Computed values

| Compound | Space group | Case | Functional | Remark | Result | experiment |
|---|---|---|---|---|---|---|
| (110)-oriented orthorhombic CoMnO₄ surface | Imma | 6.0 Å film | HISS | - | maximum local spin moment 2.826 μ_B | - |
| MnZrGe | - | (001) surface slab, about 14 Å thick (on the ordered crystal's own axes) | DFT-PBEsol | - | electron work function 3.40 eV | - |
| trigonal Al₈Zr₃Y | P3m1 | Ti substitutional on Zr (Ti(Zr)) (next to 12 Al, 3 Y and 1 Zr), 11.1% Ti | DFT-r2SCAN | - | a 5.313 angstrom; lattice constant c 8.873 angstrom; average bond length at the dopant site (16 nearest neighbors) 3.178 angstrom; volumetric strain based on volume per atom -0.659 % | - |
| (001)-oriented orthorhombic PdRa₂O₃ surface | Immm | 6.7 Å film | r²SCAN+SOC | - | VBM depth below vacuum 2.03 eV | - |
| hexagonal CuSrGe | P6₃/mmc | neutral vacant Ge site (Va(Ge)), 24-atom cell, from the pure elements | r²SCAN+SOC | - | E_f 1.83 eV | - |
| Ru5CoAl6 | P4/mmm | neutral N interstitial, 24-atom cell, from the pure elements | vdW-DF-cx | doubtful: it includes the strain energy of another functional's geometry | E_f 0.09 eV | - |
| (11-20)-oriented rhombohedral RhSrF₆ surface | R-3m | 7.2 Å film | DFT-HSE06 | - | calculated band gap 2.41 eV | - |
| triclinic SnGe₂SiSe₇S | P1 | - | DFT-r2SCAN | doubtful | hole effective mass (harmonic mean over directions) 0.574 m_e | - |
| ZnNiY₂ | - | (110) surface slab, about 10 Å thick, with Cu for the outermost Y | DFT-r2SCAN | - | average DOS within approximately ±0.2 eV of the Fermi level 0.510 states/eV per atom | - |
| Ga2SSeTe | Cc | (010) surface, 10.3 Å film | DFT-PBEsol | - | surface energy γ 0.55 J/m^2 | - |
| (10-11)-oriented trigonal AgPt₂ surface | P-3m1 | 13.6 Å film | MACE-MPA-0 (machine-learned potential) | - | surface energy γ 1.52 J/m^2 | - |
| (11-20)-oriented rhombohedral MgS₂ surface | R-3m | 9.8 Å film | DFT (LDA) | - | EA 4.19 eV | - |
| γ-PdCl₂ | - | atomically thin sheet, 4 layers | r²SCAN+rVV10 | - | calculated direct band gap 1.150 eV | - |
| AgBC4N4 | P-43m | Zr substituting for Ag, 1 in 4 | r²SCAN+rVV10 | - | calculated largest spacing between adjacent energy levels near the Fermi level 2.756 eV | - |
| tetragonal AgCuB₂S₄ | I-4 | - | DFT-PBEsol | - | mean atomic volume 14.8 A^3/atom | - |
| orthorhombic TiZr₂SiO₈ | Cmm2 | neutral vacant Zr site (Va(Zr)) (site 2 of 2), 48-atom cell | DFT-r2SCAN | - | maximum local spin moment 0.709 μ_B | - |
| (101)-oriented tetragonal RhRu₄Sc₅ surface | P4/mmm | 9.3 Å film | DFT-r2SCAN | - | electron work function 3.54 eV | - |
| rhombohedral SnCoSc₂O₆ | R3 | neutral Sc antisite on the Co site (Sc(Co)), 40-atom cell | v2-sregTM | - | net magnetic moment of the simulation cell (spin only) 7.996 μ_B; maximum local spin moment 2.426 μ_B | - |
| tetragonal ZnCaSi₂N₄ | I-4 | - | DFT-HSE06 | - | average electron effective mass 0.36 m_e | - |
| (10-10)-oriented trigonal Zr₃Hf₂N₄ surface | P-3m1 | 11.1 Å film | DFT-HSE06 | - | average DOS within approximately ±0.2 eV of the Fermi level 0.393 states/eV per atom | - |
| PbTe2 | Pnnm | (010) surface, 11.8 Å film | DFT-r2SCAN | - | surface energy γ 0.20 J/m^2 | - |
| (010)-oriented monoclinic NiRhY₃ surface | P2₁/m | 11.8 Å film | DFT-PBEsol | - | average DOS within approximately ±0.2 eV of the Fermi level 0.794 states/eV per atom | - |
| (11-20)-oriented trigonal Zn₂AgAu₂Sr surface | P-3m1 | 8.9 Å film | DFT-r2SCAN | - | calculated band gap 0.00 eV | - |
| tetragonal CdCu₂GeSe₄ | - | - | DFT-HSE06 | doubtful: the k-mesh, or the interpolation on it, may be too coarse | calculated largest spacing between adjacent energy levels near the Fermi level 1.022 eV; calculated energy gap between occupied and unoccupied states 1.022 eV | band gap = 1.29 eV (300 K) |